Calculated properties

We ran PET-OMat-S (machine-learned potential) on ordered Sc₀.₇₅Al₀.₂₅N (space group Pm3̄m) and found that its highest Gamma-point phonon wavenumber of the calculated cell is 551.1 1/cm and its enthalpy of mixing ΔH_mix from the Fm3̄m end members ScN and AlN is 125.1 meV/atom.
We ran PBE+D3(BJ) on LaSn₂Pb intermetallic (space group P4/mmm) (remark: doubtful: it includes the strain energy of another functional's geometry) and found that its formation energy is -0.59 eV per atom.
When the (010) surface plane of titanium tantalum oxide TiTaO₄ (space group Cmmm) (6.7 Å film) is calculated with PBEsol, the surface energy σ is 0.57 J/m^2.
When GaBN₂(112̄0) surface (space group R3m) (7.2 Å film) is calculated with HSE06@PBE, the calculated E_gap is 3.13 eV.
When a neutral Ta vacancy in TaSi3C4 (space group P3m1) (32-atom cell) is calculated with MS2 (remark: doubtful), the DOS within ~0.4 eV of EF is 0.155 states/eV per atom.
Experiment gives MgGeN2 (Pna21) a band gap of 4.28 eV (film, optical transmittance). We ran PBEsol on the (112̄0) surface plane of MgGeN₂ (magnesium germanium nitride) (space group P3m1) (12.8 Å film) and found that its calculated E_gap is 0.69 eV.
When a neutral Ge vacancy (site 3 of 7) in ordered Si₀.₁₂₅Ge₀.₈₇₅ (space group P3m1) (72-atom cell, Si-rich) is calculated with PET-OMat-S (machine-learned potential), the energy of formation is 2.56 eV.
We ran r2SCAN on a Ga-on-Pb substitution in tantalum lead sulfide TaPbS₂ (space group P6₃/mmc) (12.5% Ga) and found that its unit cell dimension a is 3.352 Å, its cell length c is 17.83 Å, its average distance from the dopant site to its 2 nearest neighbors is 2.878 Å and its relative change in mean atomic volume is -1.273 %.